Computed values

[MACE-MPA-0 (machine-learned potential)] ZrNbSi₄C₆ (space group Pmm2, orthorhombic): formation energy per atom = -0.12 eV atom⁻¹
[DFT (r2SCAN)] Ca₄Ir₂TiPtN₄ (space group Fmmm, orthorhombic): formation energy per atom = -0.89 eV atom⁻¹
[RPA@r²SCAN] 1T-MoSe₂: formation energy per atom = -0.49 eV atom⁻¹; vs observed: MoSe2 (P63/mmc): formation enthalpy -234.4 kJ/mol, or -0.8098 eV/atom (298 K, fluorine combustion calorimetry)
[DFT (r2SCAN)] LuPt₅ (space group P6/mmm, hexagonal): formation energy per atom = -0.67 eV atom⁻¹
[DFT (PBEsol)] MgHg₃Se₂Te₂ (space group Cmm2, orthorhombic): formation energy per atom = -0.36 eV atom⁻¹
[DFT (r2SCAN)] ZrMo₂O₈ (space group P-3m1, trigonal) (remark: doubtful: it includes the strain energy of another functional's geometry): formation energy per atom = -2.58 eV atom⁻¹
[SevenNet-0 (machine-learned potential)] Hf₆MoCo₅ (space group Immm, orthorhombic): formation energy per atom = -0.38 eV atom⁻¹
[DFT (r2SCAN)] Hf₄Co (space group Ibam, orthorhombic) (remark: doubtful: it includes the strain energy of another functional's geometry): formation energy per atom = -0.08 eV atom⁻¹
[DFT (r2SCAN)] SiO2 (space group C2/m): formation energy per atom = -2.86 eV atom⁻¹; vs observed: SiO2 (alpha quartz, P3121): formation enthalpy -910.94 kJ/mol
[hybrid DFT (HSE06)] HfTiO₄ (space group Cmmm, orthorhombic): formation energy per atom = -3.45 eV atom⁻¹; vs observed: HfTiO4 (orthorhombic alpha-PbO2 type, disordered, Pbcn): formation enthalpy -2034 kJ/mol (powder, 298 K, oxide-melt solution calorimetry with tabulated oxide enthalpies)
[DFT (PBEsol)] Mg₂YWO₆ (space group R3, rhombohedral): formation energy per atom = -2.73 eV atom⁻¹
[hybrid DFT (HSE06)] TiSnN₂H₂ (space group P4mm, tetragonal) (remark: doubtful: it includes the strain energy of another functional's geometry): formation energy per atom = 0.17 eV atom⁻¹